Simulation summary

Compound, Symmetry, System, Theory, Remark, Result, experiment
MoPd4, I4/m, -, HSE06 hybrid DFT, -, formation energy -0.1 eV atom⁻¹, -
rock-salt aluminium nitride, -, -2% (110) biaxial strain, DFT (PBEsol), without LO-TO splitting, top zone-centre optical mode 547 cm⁻¹, "AlN (F-43m): highest zone-centre phonon = 646 cm⁻¹ (film, infrared spectroscopic ellipsometry)"
CoPtSe₄, "P2/m, no. 10", uniaxial strain ∥ [010]: +3%, r²SCAN+rVV10, -, lowest zone-centre optic mode frequency (negative when imaginary) 114.7 cm⁻¹, -
Zr₄CdGa, "I422, no. 97", uniaxial strain ∥ [110]: +2%, HSE06 hybrid DFT, -, lowest zone-centre optic mode frequency (negative when imaginary) 97.78 cm⁻¹, -
antifluorite dipotassium telluride, -, uniaxial strain ∥ [001]: +3%, PET-MAD-S 1.6 (machine-learned potential), -, "ΔE vs. the undeformed cell 2.525 meV atom⁻¹; uniaxial stress (+ tensile, − compressive) 0.615 GPa", -
ZrHfRu, "I4mm, no. 107", -, WC, -, calculated band gap 0.0 eV, -
dimercury dichloride, "I4/mmm, no. 139", -, HSE06+D3, -, calculated minimum vertical band gap 4.135 eV, -
Ba2HfS2Se2, I4/mmm, -, PET-OMat-S (machine-learned potential), -, cell volume per atom 29 Å3/atom, -
LaCo₂Al, "R3̄m, no. 166", fixed LaPd₂Al cell, mBEEF, -, net magnetic moment μ 0.8 μB per atom, -
InGa2Al2P5, I-4m2, -, PET-MAD-S 1.6 (machine-learned potential), -, C44 57.65 GPa; Poisson's ratio (Voigt–Reuss–Hill average) 0.257; estimated Vickers hardness (empirical correlation) 6.712 GPa; longitudinal acoustic velocity (polycrystalline average) 6.150 km/s; aggregate shear-wave velocity VS 3.516 km/s; θD from elastic constants 419.0 K, -
Mg3Zn2S3Se2, R3m, -0.75% uniaxial strain along [1-100], DFT (PBEsol), -, lowest zone-centre optic mode frequency (negative when imaginary) 31.59 cm⁻¹; one-third of the trace of the high-frequency dielectric tensor 5.269; directionally averaged long-wavelength refractive index 2.296, -
cadmium diphosphide, "I4₁22, no. 98", -, DFT (PBEsol), -, cell volume per atom 22 Å3/atom, CdP2 (Pna21): volume = 23.07 Å³/atom (diffraction)
InGaTe, "P3m1, no. 156", -, DFT (PBEsol), -, lowest zone-centre optic mode frequency (negative when imaginary) 74.26 cm⁻¹, -
Nb₂TiNi, "P4mm, no. 99", -, DFT (PBEsol), -, ρ 7.847 g/cm³; mean nearest-neighbour distance 2.632 Å; a-axis length 2.798 Å; cell parameter along the c axis 7.901 Å; Nb-site bond length averaged over the 13 nearest neighbours 2.946 Å, -
SiC, Imm2, -, DFT-LDA, doubtful: it includes the strain energy of another functional's geometry, formation energy 0.4 eV atom⁻¹, SiC (phase not stated): formation enthalpy = -65.3 kJ/mol (298 K)
Cu₂HgTiSSe₃, "Cm, no. 8", +4.5% shear deformation between [001] and [010], r2SCAN meta-GGA, -, lowest zone-centre optic mode frequency (negative when imaginary) 34.37 cm⁻¹, -
TaIr, "P4/mmm, no. 123", -, PET-OMat-S (machine-learned potential), -, C44 117.7 GPa; Poisson's ratio (Voigt–Reuss–Hill average) 0.330; longitudinal acoustic velocity (polycrystalline average) 4.529 km/s; aggregate shear-wave velocity VS 2.280 km/s; θD from elastic constants 301.2 K, -
Nb₂FeNiSn₂, "I4̄2d, no. 122", -, r2SCAN meta-GGA, -, lowest zone-centre optic mode frequency (negative when imaginary) 96.48 cm⁻¹, -
LaAgZnSb2, P3m1, -, HSE06 hybrid DFT, -, calculated minimum vertical band gap 0.467 eV, -
ordered Cd₀.₂₅Hg₀.₇₅Te, "P4̄m2, no. 115", -, PBEsol+D3(BJ), -, cell volume per atom 33 Å3/atom, -
high-pressure delta-vanadia, -, +1.5% shear deformation between [001] and [010], DD-PBE0, -, calculated minimum vertical band gap 2.535 eV, "unstrained V2O5 (Pmmn): smallest direct gap = 2.3 eV (powder, diffuse reflectance)"
Mg2In3AlO8, R-3m, on the lattice of Cd2In3AlO8, r2SCAN meta-GGA, -, calculated band gap 2.4 eV, -
tantalum(IV) selenide, "R3̄m, no. 166", -, DFT-LDA, -, density of states within about 0.2 eV of the Fermi energy 0.563 states/eV per atom; mean Fermi speed 4.812 10⁵ m/s, -
Rh₃Au, "Pm3̄m, no. 221", -, LDA (VWN), doubtful: it includes the strain energy of another functional's geometry, "mixing enthalpy (reference states: Au and Rh, both in space group Fm3̄m) 204.2 meV atom⁻¹", -